Computed values

Compound  Space group  Case  measured  Method  Remark  Result
Cu2YGaSe4  I-42m, No. 121  -  -  r2SCAN  -  calculated electronic band gap 1.28 eV
perovskite KZnF3  -  -  highest zone-centre phonon = 408 cm⁻¹ (at room temperature, by infrared reflectivity, on a single crystal)  r2SCAN  without LO-TO splitting  maximum zone-center phonon frequency (no LO-TO splitting) 426 cm^-1
SrCa3S4  P4/mmm, No. 123  -  -  r2SCAN  -  E_f -2.44 eV atom⁻¹
AgRhS2  R-3m, No. 166  -  -  WC  -  harmonic mean of the directional hole effective masses 0.902 m₀
Na2ScO6Br  R-3, No. 148  -  -  MACE-MPA-0 (machine-learned potential)  -  bulk modulus 106 GPa
CaMgZn2Al2  P-3m1, No. 164  same cell size and shape as BaMgZn2Al2  -  r2SCAN  -  phonon-induced electrical resistivity parallel to the basal plane at room temperature 23.31 μΩ cm; c-axis ρ_e-ph at room temperature 38.35 μΩ cm; electron-phonon coupling strength λ 0.727; electron MFP at room temperature 5.699 nm
Mg2Cd4S3Se3  P3m1, No. 156  -  -  HSE06  -  calculated electronic band gap 2.08 eV
BaCdPt2Ga  I-4m2, No. 119  -  -  PBEsol  doubtful: it relaxed to a cell whose proportions differ from the given one's by over 8%  elastic stiffness coefficient c33 133.2 GPa; elastic stiffness coefficient c44 24.42 GPa; Hill-averaged Poisson ratio 0.396; isotropic aggregate V_P 3.285 km s⁻¹; speed of sound (shear waves, polycrystal) 1.362 km s⁻¹; Θ_D (elastic) 163.9 K
ScTaN2O  Ima2, No. 46  -  -  PBEsol  -  bulk modulus 230 GPa
Ta2MoGa  P4/mmm  -  -  r2SCAN  -  mean atomic volume 16.5 Å3/atom
BaAg2SiTe3Se  Cm, No. 8  -  -  SevenNet-l3i5 (machine-learned potential)  -  E_f -0.61 eV atom⁻¹
LaAgMg5  P4/mmm, No. 123  -  -  PBEsol  -  bulk modulus 41 GPa
Mg2Au3Zn3  Amm2  -  -  r2SCAN  -  mean atomic volume 16.7 Å3/atom
Ru4RhAg  P-6m2  -  -  PET-MAD-S 1.6 (machine-learned potential)  -  VRH shear modulus G 110.6 GPa; VRH Young's modulus 285.3 GPa; elastic stiffness coefficient c11 449.7 GPa; elastic stiffness coefficient c12 172.0 GPa; elastic stiffness coefficient c13 106.6 GPa; elastic stiffness coefficient c33 386.9 GPa
Ag2CdSiS3Se  Cm, No. 8  -  -  PBEsol  -  bulk modulus 64 GPa
TiV3C4  Pmm2, No. 25  -  -  HSE06  -  mean atomic volume 11.5 Å3/atom
Cd2Hg2SSe2Te  C2, No. 5  -  -  N12  -  highest Γ-point phonon frequency of the simulation cell 255.8 cm^-1; ΔE_mix vs. I-42m Cd4SSe2Te and I-42m Hg4SSe2Te 3.474 meV per atom
AgPdZn2  P4/mmm, No. 123  -  -  MS-B86bl  -  mean atomic volume 14.6 Å3/atom
Ca2CrN2  C2/m, No. 12  -  -  r2SCAN+rVV10  -  mean atomic volume 15.3 Å3/atom
TiTaHfRu3  P3m1, No. 156  -  -  PBEsol  -  mean atomic volume 15.4 Å3/atom
Sc2AuAg3  P4mm, No. 99  -  -  PBEsol+SOC  -  calculated electronic band gap 0.00 eV
CsPbBr3  Cmcm, No. 63  -  -  PBEsol  -  calculated electronic band gap 2.64 eV
Ca2CN2O  R-3m, No. 166  -  -  MACE-MPA-0 (machine-learned potential)  -  mean atomic volume 14.7 Å3/atom
GaAuBi2  R3m, No. 160  -  -  PBEsol  -  mean atomic volume 31.6 Å3/atom
CuHg2InSe4  I-4, No. 82  (001)-plane biaxial strain: -0.5%  -  HISS  -  calculated E_g (direct) 0.729 eV; ΔE vs. the undeformed cell 0.307 meV per atom; mean in-plane stress σ_∥ (positive = tensile) -0.334 GPa
MgZnGe2P4  I-4  -  -  PBEsol  -  E_f -0.24 eV atom⁻¹
wurtzite ZnTe  P6_3mc, No. 186  -0.75% axial strain in the [11-20] direction  -  r2SCAN  -  mean transverse normal strain 0.200 %
monoclinic Cu2SiS3  Cc, No. 9  (001)-plane biaxial strain: -1.5%  -  PBEsol  without LO-TO splitting  maximum zone-center phonon frequency (no LO-TO splitting) 554 cm^-1
ThCr2Si2-type SrCo2Si2  I4/mmm  -0.5% biaxial strain in the (001) plane  -  MACE-MPA-0 (machine-learned potential)  -  ΔE vs. the undeformed cell 0.305 meV per atom; mean in-plane stress σ_∥ (positive = tensile) -0.553 GPa
Ca2AuO2Br  R-3m, No. 166  (0001)-plane biaxial strain: -3%  -  AM05  -  mean atomic volume 18.9 Å3/atom
NiAl  Pmmn, No. 59  -  -  r2SCAN  -  density of states within about 0.2 eV of the Fermi energy 0.470 states/eV per atom; average band velocity magnitude at E_F 5.243 10⁵ m/s; directionally averaged bare plasma frequency 5.688 eV; ρ × λ (directional average) 9.151 10⁻¹⁶ Ω m²
Ba2Al  I4/mmm, No. 139  -  -  PBEsol  -  Θ_D (elastic) 160.6 K